* rhombohedral InGaMgO4 [R3m], N on the O site (N_{O}) (next to 3 In and 1 Mg), with 6.25% nitrogen: PW91 net spin magnetisation per cell 1 μB, largest single-site spin moment (m_max) 0.552 μB
* trigonal WSSe [P-3m1]: DFT (LDA) calculated direct gap Eg,dir 1.707 eV [observed: WSSe (alloy, P63/mmc): optical gap = 1.77 eV (1 layer, micro-photoluminescence peak)]